Calculated properties

[MACE-MPA-0 (machine-learned potential)] MgZn₃O₄ (space group P3m1): V/N = 12.3 A^3/atom
[PET-MAD-S 1.6 (machine-learned potential)] BST50 (space group Pmm2), +0.8% uniaxial strain along [001]: V/N = 12.5 A^3/atom
[optB88-vdW] Sc₆InN₇ (space group R3̄m): V/N = 11.7 A^3/atom
[DFT-PBEsol] Y₂NBr₃ (space group Ibam), at 3 GPa: V/N = 22.4 A^3/atom
[DFT (LDA)] germanium nitride (space group I4̄3d): V/N = 11.1 A^3/atom
[DFT-PBE] alpha-gallium phosphate (space group P3₁21), -1.5% uniaxial strain along [11-20]: V/N = 13.5 A^3/atom; vs expt.: unstrained GaPO4 (P3121): volume 12.60 Å³/atom (173 K, diffraction)
[DFT-r2SCAN] Pb2ZrHfO6 (space group Fm-3m): V/N = 14.3 A^3/atom
[TPSS] Ge3S2Se (space group I4/mmm): V/N = 20.9 A^3/atom